Calculated properties

Formula	Symmetry	measured	Theory	Result
Ba2AgPO6	#87	-	HSE	ρ 6.575 g/cm3; mean distance to the closest neighbouring atom 1.962 Å; a-axis length 5.371 Å; c-axis length 8.921 Å; mean bond length between the P site and its 6 nearest neighbours 1.752 Å
zircon-type YVO4	-	density = 4.23 g/cm³ (single crystal, 300 K), a = 7.13 Å (ZrSiO4 type)	r²SCAN	ρ 4.229 g/cm3; mean distance to the closest neighbouring atom 1.810 Å; a-axis length 7.131 Å; c-axis length 6.296 Å; average bond length from Y to its 8 closest atoms 2.370 Å
Sr4SbPBr2	#119	-	HSE	ρ 3.989 g/cm3; mean distance to the closest neighbouring atom 3.108 Å; a-axis length 6.371 Å; c-axis length 13.60 Å; average bond length from Sb to its 6 closest atoms 3.226 Å; average bond length from P to its 6 closest atoms 3.111 Å
La4Y4BiSb3	#107	-	r²SCAN	ρ 6.471 g/cm3; mean distance to the closest neighbouring atom 3.311 Å; a-axis length 6.551 Å; c-axis length 17.76 Å; average bond length from Bi to its 9 closest atoms 3.356 Å; average bond length from Sb to its 9 closest atoms 3.337 Å
RbC	#189	-	r²SCAN	ρ 2.951 g/cm3; mean distance to the closest neighbouring atom 2.234 Å; a-axis length 8.125 Å; c-axis length 5.757 Å; mean bond length between the Rb site and its 6 nearest neighbours 3.219 Å
BeMg3Se4	I-42m	-	r²SCAN	ρ 3.477 g/cm3; mean distance to the closest neighbouring atom 2.383 Å; a-axis length 5.768 Å; c-axis length 11.42 Å; first-shell ⟨d⟩ at the Se site 2.271 Å
CsRbThSrS4	#10	-	HSE	ρ 4.387 g/cm3; mean distance to the closest neighbouring atom 2.984 Å; a-axis length 7.499 Å; length of lattice vector b 4.297 Å; c-axis length 8.190 Å; conventional unit cell angle β 107.1 degrees
ScGa2Zr3N6	#12	-	r²SCAN	ρ 6.563 g/cm3; mean distance to the closest neighbouring atom 2.185 Å; a-axis length 10.10 Å; length of lattice vector b 4.504 Å; c-axis length 6.374 Å; conventional unit cell angle β 108.8 degrees
B2NP	#31	-	r²SCAN	ρ 3.193 g/cm3; mean distance to the closest neighbouring atom 1.681 Å; a-axis length 2.881 Å; length of lattice vector b 5.066 Å; c-axis length 4.744 Å; first-shell ⟨d⟩ at the B site 1.680 Å
Cs2Pt	#225	-	HSE	ρ 5.472 g/cm3; mean distance to the closest neighbouring atom 3.568 Å; a-axis length 8.240 Å; mean bond length between the Cs site and its 4 nearest neighbours 3.568 Å
Rb4OBr2	#139	a = 5.444, c = 17.25 Å (diffraction)	HSE	ρ 3.292 g/cm3; mean distance to the closest neighbouring atom 2.941 Å; a-axis length 5.481 Å; c-axis length 17.38 Å; first-shell ⟨d⟩ at the Rb site 2.720 Å
Ni2MoWGe4Si4	#21	-	r²SCAN	ρ 7.913 g/cm3; mean distance to the closest neighbouring atom 2.578 Å; a-axis length 8.096 Å; length of lattice vector b 9.303 Å; c-axis length 4.458 Å; mean bond length between the Ni site and its 14 nearest neighbours 2.826 Å